DFT results

Task: estimate the PET-MAD, on structures that it relaxed and DFT didn't result for the (001) surface plane of TiPd₄Zn₃ (space group P2₁/m, monoclinic) (remark: on (001), C next to Pd, O to Pd and Zn).
Answer: dissociative adsorption energy of CO₂ with fragments on neighboring sites, relaxed and evaluated with a machine-learned potential 0.43 eV

Q: What does r2SCAN meta-GGA give for TaPd₁₂Al₃ (space group P4/mmm, tetragonal)?
A: The computed band gap is 0.00 eV.

Q: What does r2SCAN meta-GGA give for AuSbTe (space group Pnma, orthorhombic)?
A: The theoretical density is 8.47 g/cm3, the cohesive energy (E_coh) is 2.84 eV/atom and the electronic density of states at the Fermi level N(E_F) is 0.218 per eV per atom.

Q: What does r2SCAN+D4 give for high-temperature germanium(IV) selenide?
A: The E_f is -0.30 eV/atom.
Experimentally, it has a formation enthalpy of -102 kJ/mol (by combustion calorimetry in fluorine).

Q: What does r2SCAN meta-GGA give for the (101) surface plane of Fe₇Co₄Ga (space group P1̄, triclinic)?
A: The specific surface energy is 2.42 J m-2.

Q: What does r2SCAN+U give for Al₃VO₆ (space group P1̄, triclinic)?
A: The computed smallest direct gap is 1.56 eV.

Q: What does r2SCAN meta-GGA give for interstitial H in Th6Pd16Al7 (space group Fm-3m)?
A: The binding energy of a single interstitial H atom is 0.85 eV, the relaxation volume of one H interstitial is 1.6 Å3 and the H-induced change in net cell magnetic moment (one atom added) is 0.00 μB.

Task: estimate the r2SCAN+rVV10 result for Pr2TeSe2 (space group I-42d).
Answer: volume per atom 28.7 A^3/atom

Task: estimate the B3LYP result for Cu₁₆Al₁₆SnTe₁₅S₁₆ (space group P1, triclinic) (spin-unpolarized).
Answer: volume per atom 24.0 A^3/atom

Q: What does r2SCAN+rVV10 give for GeI2 (space group P-3m1)?
A: The fraction of the Wulff shape covered by the predominant {hkl} family is 40 %, the flatness of the minimum-surface-energy crystal shape is 1.86, the equilibrium crystal shape (ECS) elongation is 1 and the equilibrium crystal shape (ECS) sphericity Ψ is 0.88.

Q: What does r2SCAN+rVV10 give for the (100) surface plane of As₂S₉ (space group C222₁, orthorhombic)?
A: The specific surface energy is 0.15 J m-2.

Q: What does r2SCAN meta-GGA give for the (041) surface plane of Ni₂PtGa₃ (space group Cmmm, orthorhombic) (spin-unpolarized)?
A: The work function Φ is 4.69 eV.

Q: What does r2SCAN+rVV10 give for KTi₂W₃In₂ (space group P4/nmm, tetragonal)?
A: The volume per atom is 24.5 A^3/atom.

Q: What does r2SCAN meta-GGA give for LuBiO₄ (space group P2/c, monoclinic)?
A: The theoretical density is 9.82 g/cm3, the ΔE vs. competing phases is -19 meV/atom and the cohesive energy (E_coh) is 5.18 eV/atom.

Task: estimate the r2SCAN meta-GGA result for the (001) surface plane of SrNb₂O₃ (space group I4/mmm, tetragonal).
Answer: specific surface energy 0.90 J m-2

Q: What does r2SCAN meta-GGA give for K₄Mg₂₅ (space group I4̄3m, cubic)?
A: The bulk modulus K is 27 GPa.

Q: What does DFT-LDA give for Mg₂Sc₂Zr₆C₃N₇ (space group Cmmm, orthorhombic)?
A: The net magnetization is 0.00 μB/atom.

Task: estimate the r2SCAN meta-GGA result for Mg₃Ti₄N₄ (space group P3̄m1, trigonal).
Answer: volume per atom 12.4 A^3/atom

Q: What does rev-vdW-DF2 give for Sn₂TeBr₂ (space group R3̄m, rhombohedral)?
A: The volume per atom is 33.5 A^3/atom.

Q: What does r2SCAN+rVV10 give for ordered Ba₀.₂Sr₀.₈O (space group R3̄m, rhombohedral)?
A: The E_f is -2.97 eV/atom.

Task: estimate the r2SCAN meta-GGA result for inverse spinel nickel gallium oxide (space group P4₁22, tetragonal) (remark: the magnetic order is undecided).
Answer: maximum on-site magnetic moment 1.64 μB, magnetic polarization J 0.33 T and min(E_non-FM) − E_FM -3 meV per magnetic atom

Task: estimate the r2SCAN meta-GGA result for TaAl3 (space group Pm-3m).
Answer: computed band gap 0.00 eV
As measured, TaAl3 (I4/mmm) has a band gap of 0 eV (metallic, no gap).

Q: What does r2SCAN meta-GGA give for Tm3Bi13O24 (space group P1)?
A: The volume per atom is 17.1 A^3/atom.

Task: estimate the DFT (PBEsol) result for RhTe2 (space group Pa-3) (compare: structure).
Answer: V_PBEsol 22.14 A^3/atom and E_f (PBEsol) -0.437 eV/atom
In the lab, RhTe2 (Pa-3) shows a volume of 22.27 Å³/atom (diffraction).